Na2Re2AsP (P4mm) by PET-OMat-S (machine-learned potential) => Voigt–Reuss–Hill shear modulus 26.34 GPa, Hill Young's modulus EH 68.85 GPa, C11 118.7 GPa, C12 55.58 GPa, C13 38.39 GPa, C33 65.69 GPa
TaW3S4Se4 (P3m1) by PBEsol (remark: doubtful) => electronic DOS in a window of about ±0.4 eV centered on the Fermi energy 0.192 states/eV per atom
Cu2O (Pn-3m), +1.2% biaxial strain parallel to (111) by rigid-ion Morse (force field) (remark: without LO-TO splitting) => highest Γ-point phonon frequency 690 cm⁻¹ [experimental value: unstrained Cu2O (cuprite, Pn-3m): highest zone-centre phonon 605 cm⁻¹ (single crystal, infrared reflectance with Kramers-Kronig transformation)]
CdZn2P2 (P-42m), P = 5 GPa by PBEsol => cell volume per atom 18 Å³ per atom
Ru2Cl3Br3 (Amm2), +3% axial strain along [100] at fixed cross-section by rev-vdW-DF2 => electronic DOS in a window of about ±0.2 eV centered on the Fermi energy 0.803 states/eV per atom, total energy per atom referenced to zero strain 6.026 meV per atom, uniaxial stress σ (positive in tension) 2.685 GPa
LuScO2Br2 (P4mm), -1.2% biaxial strain parallel to (001) by PBE+D3(BJ) => unit-cell parameter a 3.625 Å, unit-cell edge length c 8.361 Å, theoretical density 6.224 g/cm3, mean nearest-neighbor separation 2.416 Å, minimum first-shell coordination distance d_min of Sc 2.083 Å, longest Sc–neighbour distance in the first coordination sphere 2.083 Å
Cd2SeS (Pmn21), +1.5% biaxial strain parallel to (001) by PBE (remark: doubtful) => relative permittivity εr (electronic contribution, averaged over directions) 7.548, polarization-averaged long-wavelength refractive index 2.747 [experimental value: Cd2SeS (alloy, P63mc): refractive index 2.35 (film, transmission)]
Ni2PClBr2, sheet, +3% uniaxial strain in its plane, at right angles to a shortest lattice vector by RPBE (remark: doubtful) => work function φ 5.7 eV
rocksalt ZrS (Fm-3m) by MACE-MPA-0 (machine-learned potential) => Voigt–Reuss–Hill shear modulus 40.18 GPa, Hill Young's modulus EH 109.8 GPa, C11 288.2 GPa, C12 60.81 GPa, C44 16.46 GPa
ZrWSe2S2 (P3m1) by PET-OMat-S (machine-learned potential) (remark: doubtful: it includes the strain energy of another functional's geometry) => ΔEf -0.9 eV per atom
CuAu-ordered Ga2PAs (P-4m2), -0.5% biaxial strain in the (001) plane by GFN1-xTB (tight binding) => total energy per atom referenced to zero strain 0.353 meV per atom, mean biaxial stress (tension positive) -0.486 GPa
FeMn2PtNi4 (P4mm) by r2SCAN => net spin moment 1.7 Bohr magnetons per atom
Fe4Co5Pt (Cmmm), ε_[001] = +0.5%, uniaxial by PBEsol => electronic DOS in a window of about ±0.2 eV centered on the Fermi energy 0.962 states/eV per atom, spin polarisation near the Fermi level -64.15 %, largest atomic spin magnetic moment 2.581 Bohr magnetons, total energy per atom referenced to zero strain 0.183 meV per atom, uniaxial stress σ (positive in tension) 1.150 GPa
TaWCo6 (P-6m2) by MACE-MPA-0 (machine-learned potential) => min. optical phonon freq. at Γ (imag. as negative) 94.15 cm⁻¹
MgPt4Sn (F-43m) by SevenNet-0 (machine-learned potential) (remark: without LO-TO splitting) => highest Γ-point phonon frequency 255 cm⁻¹
KLaSn2O6 (P4/mmm), +1% biaxial strain in the (001) plane by PBEsol => total energy per atom referenced to zero strain 2.374 meV per atom, mean biaxial stress (tension positive) 3.038 GPa